Simulation summary

Formula	Space group	Case	Functional	Remark	Atomic volume [A^3/atom]	experiment
SnF4	C2/c	-	r²SCAN+D3(BJ)	doubtful	10.9	SnF4 (I4/mmm): volume 13.01 Å³/atom (diffraction)
Ni4Ti3Mg	R-3m, No. 166	-	r2SCAN	-	13.5	-
GaSe (gallium monoselenide)	Fm-3m, No. 225	-	LDA	-	19.6	GaSe (P63/mmc): volume 24.24 Å³/atom (diffraction)
Hg6Mg2Sr	Immm, No. 71	-	PBEsol	-	23.8	-
Ta3Ba4NaO12	Im-3m, No. 229	-	r2SCAN	-	14.2	-
In12Mn	Im-3, No. 204	-	r2SCAN	-	25.0	-
Pt4Fe5	I4/mmm, No. 139	ferromagnetic (001) planes stacked antiferromagnetically	PBEsol	-	13.0	-
MnCaAs2	I4/mmm, No. 139	at 1.5 GPa	SevenNet-0 (machine-learned potential)	-	19.1	-
Zn2Au	Immm, No. 71	-	PBEsol	-	15.0	-
Co7Mn6	R-3m, No. 166	-	MEAM (force field)	-	11.7	-
corundum-type Ta2Mg4O9	-	at 6 GPa	MACE-MPA-0 (machine-learned potential)	-	10.8	Ta2Mg4O9 (P-3c1) at ambient pressure: volume 10.82 Å³/atom (diffraction)
SnGe2SSe2	Imm2, No. 44	-	r2SCAN	-	24.2	-
C4H6N2S2Sn	Pmmn, No. 59	at 1 GPa	r²SCAN+rVV10+SOC	-	12.7	C4H6N2S2Sn (Pmmn) at ambient pressure: volume 13.92 Å³/atom (174 K, diffraction)
Ir2VTa	I4mm, No. 107	-	SevenNet-l3i5 (machine-learned potential)	-	15.1	-
TaV2	Cmmm	-	r2SCAN	-	15.0	TaV2 (Fd-3m): volume 15.29 Å³/atom (diffraction)
Y5S7	C2/m, No. 12	-	PBEsol	-	22.1	-